Task: estimate the DFT-PBEsol result for a phosphorus substitutional on nitrogen (PN) in MgHfN2 (R-3m) (substitution level 1/14).
Answer: calculated maximum gap around the Fermi energy 0.830 eV and calculated energy gap between occupied and unoccupied states 0.830 eV

Task: estimate the PBEsol0 result for rhombohedral silver fulminate (AgNCO).
Answer: calculated maximum gap around the Fermi energy 5.018 eV and calculated energy gap between occupied and unoccupied states 5.018 eV

Q: What does r²SCAN+D3(BJ) give for a neutral V vacancy in CsVF3 (Pm-3m) (40-atom cell) (remark: doubtful: the run may have ended in a false, metastable or unconverged electronic or spin state)?
A: The calculated maximum gap around the Fermi energy is 2.287 eV and the calculated energy gap between occupied and unoccupied states is 0.000 eV.

In experiments on CuAlCl4 (P-42c), the optical gap is 4.39 eV (powder, diffuse reflectance).
Task: estimate the DFT-HSE06 result for CuAlCl4 (I-4).
Answer: calculated maximum gap around the Fermi energy 4.633 eV and calculated energy gap between occupied and unoccupied states 4.633 eV

Q: What does DD-r²SCANH give for Ti substituting for Nb in NbVO5 (C2/m) (1 in 6) (remark: doubtful)?
A: The calculated maximum gap around the Fermi energy is 3.290 eV.

Q: What does RS-DDH give for a neutral Cu interstitial in Lu2GeSiO7 (Cm) (33-atom cell) (remark: doubtful)?
A: The calculated maximum gap around the Fermi energy is 2.364 eV.

Task: estimate the DFT-HSE06 result for a strontium substitutional on calcium (SrCa) in a sheet of CaHI (dopant: Sr, 25%).
Answer: calculated maximum gap around the Fermi energy 4.771 eV and calculated energy gap between occupied and unoccupied states 4.771 eV

In experiments on undoped Cu2HgSnSe4 (tetragonal, I-42m), the band gap is 0.17 eV.
Q: What does DFT-HSE06 give for Mg substituting for Cu in stannite Cu2HgSnSe4 (I-42m) (1 in 8)?
A: The calculated maximum gap around the Fermi energy is 0.260 eV and the calculated energy gap between occupied and unoccupied states is 0.000 eV.